{"compound": "ZrWVN2", "space_group": "Cc, No. 9", "method": "DFT-PBEsol", "cell volume per atom [A^3/atom]": 11.5}
{"compound": "Mg5NiO6", "space_group": "C2/m, No. 12", "method": "PET-OMat-S (machine-learned potential)", "cell volume per atom [A^3/atom]": 9.6}
{"compound": "Cs2AgAuTe2", "space_group": "P-6m2, No. 187", "system": "ε_[0001] = +1%, uniaxial", "method": "DFT-r2SCAN", "cell volume per atom [A^3/atom]": 37.6}
{"compound": "K2NaLiZn2Te4", "space_group": "C222, No. 21", "method": "r²SCAN+D3(BJ)-ATM", "cell volume per atom [A^3/atom]": 29.3}
{"compound": "Ni2Al", "space_group": "Cmc2_1, No. 36", "method": "r²SCAN-L", "cell volume per atom [A^3/atom]": 11.8}
{"compound": "Sr4MgAsP7", "space_group": "Cm, No. 8", "method": "DFT-r2SCAN", "cell volume per atom [A^3/atom]": 25.1}
{"compound": "BAl4As4Sb", "space_group": "I-4m2, No. 119", "method": "MS-PBEl", "cell volume per atom [A^3/atom]": 22.6}
{"compound": "Zr3NbO8", "space_group": "P-43m, No. 215", "method": "DFT-PBEsol", "cell volume per atom [A^3/atom]": 10.9}
{"compound": "Ga3AlN2P2", "space_group": "Cm, No. 8", "system": "ε_[010] = +1.5%, uniaxial", "method": "PET-OMat-S+D3(BJ) (machine-learned potential)", "cell volume per atom [A^3/atom]": 15.3}
{"compound": "φ-AgIn2", "system": "-3% equibiaxial strain in (110)", "method": "DFT-PBEsol", "cell volume per atom [A^3/atom]": 21.3, "experimental value": "unstrained AgIn2 (I4/mcm): volume = 22.17 Å³/atom (diffraction)"}
{"compound": "Mg2Y2ZnAu3", "space_group": "I4mm, No. 107", "method": "DFT-PBEsol", "cell volume per atom [A^3/atom]": 19.9}
{"compound": "Hg4SSe3", "space_group": "R3m, No. 160", "method": "DFT (LDA)", "cell volume per atom [A^3/atom]": 27.3}
{"compound": "Ge2S2SeTe", "space_group": "P3m1, No. 156", "method": "r²SCAN+rVV10", "cell volume per atom [A^3/atom]": 22.4}
{"compound": "Mg3GeC2N6", "space_group": "C2/m, No. 12", "method": "DFT-r2SCAN", "cell volume per atom [A^3/atom]": 11.7}
{"compound": "W2Al2S5O3", "space_group": "P1, No. 1", "method": "HSEsol", "cell volume per atom [A^3/atom]": 15.4}
{"compound": "Ag3LiS2", "space_group": "R-3m", "method": "DFT-r2SCAN", "remark": "doubtful: it relaxed to a cell whose proportions differ from the given one's by over 8%", "cell volume per atom [A^3/atom]": 24.7}
{"compound": "In4SbN3", "space_group": "Pm-3m, No. 221", "method": "PET-OMAD-S (machine-learned potential)", "cell volume per atom [A^3/atom]": 17.1}
{"compound": "MgPdAgIn", "space_group": "F-43m", "method": "DFT-PBEsol", "cell volume per atom [A^3/atom]": 17.2}
{"compound": "Rb2Zn2OSe2", "space_group": "C2/m, No. 12", "method": "DFT-r2SCAN", "cell volume per atom [A^3/atom]": 24.0}
{"compound": "cubic ZrAl3", "method": "DFT-PBEsol", "cell volume per atom [A^3/atom]": 16.9, "experimental value": "ZrAl3 (I4/mmm): volume = 17.34 Å³/atom (diffraction)"}
{"compound": "KVOBr3Cl", "space_group": "P1, No. 1", "method": "DFT-r2SCAN", "cell volume per atom [A^3/atom]": 26.9}
{"compound": "In4Al3P6Bi", "space_group": "Cm, No. 8", "method": "PET-MAD-S 1.6 (machine-learned potential)", "cell volume per atom [A^3/atom]": 24.8}
{"compound": "CaRh2GaSi", "space_group": "I4mm, No. 107", "system": "at 15 gigapascals", "method": "DFT-r2SCAN", "cell volume per atom [A^3/atom]": 15.7}
{"compound": "Ga2Se2Te", "space_group": "I4_1md, No. 109", "method": "DFT-r2SCAN", "cell volume per atom [A^3/atom]": 29.2, "experimental value": "volume = 28.26 Å³/atom (diffraction)"}
{"compound": "Zn3SnS4", "space_group": "P4/mmm, No. 123", "method": "PET-OMAD-S (machine-learned potential)", "cell volume per atom [A^3/atom]": 17.8}
{"compound": "PbGe2", "space_group": "P-3m1, No. 164", "method": "PET-MAD-S 1.6 (machine-learned potential)", "cell volume per atom [A^3/atom]": 29.1}
{"compound": "VMo3", "space_group": "Fm-3m, No. 225", "method": "DFT (LDA)", "cell volume per atom [A^3/atom]": 14.5}
{"compound": "MoCr8", "space_group": "I4/mmm, No. 139", "method": "DFT-r2SCAN", "cell volume per atom [A^3/atom]": 11.9}
{"compound": "In3Al3As4Sb2", "space_group": "Cm, No. 8", "method": "HISS+SOC", "cell volume per atom [A^3/atom]": 27.2}
{"compound": "Rb2ScInBr6", "space_group": "R-3, No. 148", "method": "optPBE-vdW", "cell volume per atom [A^3/atom]": 37.1}
{"compound": "TaNbMo2P4", "space_group": "Amm2", "method": "BEEF-vdW", "cell volume per atom [A^3/atom]": 15.2}
{"compound": "Al4Pt2GaSi", "space_group": "P-6m2, No. 187", "method": "r²SCAN+rVV10+SOC", "cell volume per atom [A^3/atom]": 15.8}